DFT results

orthorhombic HgBa2As2 (Cmc2_1, No. 36) by r²SCAN0 -> calculated band gap 1.31 eV
monoclinic AuCl3 (P2_1/c, No. 14), P = 4 GPa by PBE0@PBE -> calculated band gap 2.99 eV
rhombohedral NiCo4WSi9 (R3m, No. 160) by r²SCAN+rVV10 -> calculated band gap 0.00 eV
orthorhombic Ga2Se3 (Pnma, No. 62), lattice fixed to that of Sb2Se3 by rev-vdW-DF2 -> calculated band gap 0.29 eV; vs experiment: unstrained Ga2Se3 (β, Cc): band gap = 1.98 eV (300 K, indirect, optical absorption)
1T''-VTe2 (C2/m, No. 12), under biaxial strain of +2% in the (010) plane, other dimensions fixed by vdW-DF-cx -> calculated band gap 0.00 eV
ScRhGa (Pnma), on the lattice of ScRhSi by PBEsol+DMFT -> calculated band gap 0.00 eV
K4Na2SbBi (P-6m2), -3.6% uniaxial strain along [1-100] by GW (G₀W₀@HSE06) -> calculated band gap 0.85 eV
C7H8O2Te (P-1) by HLE17 -> calculated band gap 2.31 eV
orthorhombic Ti2KF7 (Cmmm, No. 65) by DFT-HSE06 (remark: doubtful) -> calculated band gap 2.14 eV
monoclinic C2H9N4O4P (Cc, No. 9), P = 2 GPa by r²SCAN+D3(BJ) -> calculated band gap 5.36 eV
tetragonal CoIrOs4Si2 (P-4m2, No. 115) by DFT-HSE06 -> calculated band gap 0.00 eV
hexagonal CoYGe (P6_3/mmc, No. 194) by DFT-HSE06 -> calculated band gap 0.00 eV; vs experiment: CoYGe (Pnma): band gap = 0 eV (a metal, no gap)
hexagonal SnCoMg2 (P6_3/mmc, No. 194) by DFT-HSE06 -> calculated band gap 0.00 eV
CdSiP2 chalcopyrite, biaxial ε∥ = -0.75%, (001) plane by DFT-PBEsol -> calculated band gap 1.32 eV; vs experiment: unstrained CdSiP2 (chalcopyrite, I-42d): band gap = 2.34 eV (single crystal, 300 K, optical absorption edge)
C17H15NO4 (P1), at 6 GPa by DD-RSH-CAM -> calculated band gap 4.24 eV
monoclinic ScYLa2O6 (P2_1/c, No. 14), biaxial ε∥ = +1.6%, (001) plane by DFT-HSE06 -> calculated band gap 6.01 eV
orthorhombic PtFeTa3 (Cmme, No. 67) by DFT-HSE06 -> calculated band gap 0.00 eV
rhombohedral ordered PbS0.5Se0.5 (R3m, No. 160) by DFT-HSE06 -> calculated band gap 1.42 eV; vs experiment: PbS0.5Se0.5 (alloy, Fm-3m): band gap = 0.33 eV (300 K)
chalcopyrite GaAgS2 (I-42d, No. 122) by MN12-SX -> calculated band gap 2.17 eV; vs experiment: band gap = 2.6 eV
chalcopyrite AlAgS2 by GW (G₀W₀@PBEsol) -> calculated band gap 3.01 eV; vs experiment: band gap = 3.19 eV (the energy of the direct band-edge exciton, at 300 K, by thermoreflectance spectroscopy, on a single crystal)
Y2FeAu (P4/mmm) by WC -> calculated band gap 0.00 eV
cubic Kr (Fm-3m, No. 225) by DD-r²SCANH -> calculated band gap 12.21 eV; vs experiment: Kr (solid, Fm-3m): band gap = 11.61 eV
tetragonal HgF2 (P4_2/mnm, No. 136) by DFT-HSE06 -> calculated band gap 2.08 eV
Mg2Pb2SnSe5 (I4/mmm), at 2 GPa by DFT-HSE06 -> calculated band gap 0.49 eV
cubic SnPtCd (F-43m, No. 216), lattice fixed to that of MgPtSn by DFT-HSE06 -> calculated band gap 0.00 eV
tetragonal Ga3CuNd (I4mm, No. 107) by HSE12 -> calculated band gap 0.00 eV
rhombohedral Ag6SeO6 (R-3, No. 148), biaxial ε∥ = +2%, (11-20) plane by DFT-r2SCAN (remark: doubtful: the gap is so narrow that the bands may be crossed or inverted) -> calculated band gap 0.13 eV
hexagonal GaInO3 (P6_1, No. 169) by DFT-HSE06 -> calculated band gap 3.60 eV; vs experiment: GaInO3 (β-Ga2O3 type, C2/m): band gap = 3.3 eV (approximate)
Ta3FeCo7Sn (R3m), at 3 GPa by DFT-PBEsol -> calculated band gap 0.00 eV
Pt2Pb5 (R-3m) by MS1 -> calculated band gap 0.00 eV
monoclinic ordered VPtS3Te0.5Se0.5 (Cm, No. 8), lattice fixed to that of Nb2Pt2S6TeSe by vdW-DF -> calculated band gap 0.00 eV
La2InO2 (I4/mmm), -0.8% biaxial strain in the (001) plane by DFT-r2SCAN -> calculated band gap 0.00 eV